Computed values

[DFT (LDA)] LiC (Immm): mean electron effective mass = 0.54 electron masses
[DFT-PBE] Na2KS3 (Amm2), +1.5% uniaxial strain along [100]: mean electron effective mass = 0.51 electron masses
[DFT-PBEsol] AlGa2InO6 (R3), +1.5% uniaxial strain along [1-100]: mean electron effective mass = 0.24 electron masses
[DFT-PBE] Ta2ScYO8 (P2) (remark: doubtful): mean electron effective mass = 1.79 electron masses
[MS2] beta-quartz germanium(IV) oxide, at 4 GPa: mean electron effective mass = 0.39 electron masses
[optB88-vdW] ordered MoS1.75Se0.25 (P3m1), at 1 GPa: mean electron effective mass = 0.63 electron masses
[DFT-PBEsol] magnesium germanium nitride (R3m) (remark: doubtful: the gap is so narrow that the bands may be inverted): mean electron effective mass = 0.10 electron masses
[r2SCAN+D3(BJ)] SnZrSSe3 (P3m1), -2.4% biaxial strain in the (0001) plane: mean electron effective mass = 0.42 electron masses
[GFN1-xTB (tight binding)] GeSi5C6 (P3m1): mean electron effective mass = 0.66 electron masses
[GFN1-xTB (tight binding)] PtZrS2Se2, two-dimensional (2D) nanosheet, +3% uniaxial strain in its plane, at right angles to a shortest lattice vector (remark: doubtful): mean electron effective mass = 0.62 electron masses
[DFT-PBEsol] Ta3NbO10 (Amm2), +1% uniaxial strain along [100]: mean electron effective mass = 0.83 electron masses
[WC] titanium orthosilicate (Cmmm): mean electron effective mass = 0.80 electron masses
[DFT-PBEsol] Al2GaP3 (P3m1), -1.5% biaxial strain in the (11-20) plane: mean electron effective mass = 0.33 electron masses
[DFT-PBE] Pb4SSeTe2 (Pmm2), -1.6% biaxial strain in the (001) plane (remark: doubtful: the result may have an error that comes from the set-up or the analysis): mean electron effective mass = 0.13 electron masses
[DFT-PBE] SnSi2C3 (Cm), +0.75% biaxial strain in the (001) plane: mean electron effective mass = 0.32 electron masses
[DFT-PBE] YScLi2S4 (C2/m) (remark: doubtful): mean electron effective mass = 0.55 electron masses
[rSCAN] ZrSiC2 (R3m), +0.8% uniaxial strain along [0001]: mean electron effective mass = 0.51 electron masses
[vdW-DF-cx] ordered In0.25Ga0.75S (P3m1): mean electron effective mass = 0.19 electron masses
[DFT-PBE] GeHf5N8 (I-4): mean electron effective mass = 0.67 electron masses
[DFT-PBEsol] bismuth oxyselenide (I4/mmm), at 1.5 GPa: mean electron effective mass = 0.16 electron masses [experiment: Bi2O2Se (tetragonal anti-ThCr2Si2 type, I4/mmm) at ambient pressure: electron mass 0.17 m_e (single crystal, in the basal plane, Shubnikov-de Haas)]
[DFT-r2SCAN] CdAlS2Cl (P2/m): mean electron effective mass = 0.28 electron masses
[DFT-PBEsol] cubic strontium zirconium trioxide: mean electron effective mass = 0.49 electron masses
[DFT-r2SCAN] ordered ZnS0.625Se0.375 (P3m1): mean electron effective mass = 0.17 electron masses
[DFT-r2SCAN] RbCs2AsBr6 (Fm-3m), +0.5% biaxial strain in the (001) plane: mean electron effective mass = 0.53 electron masses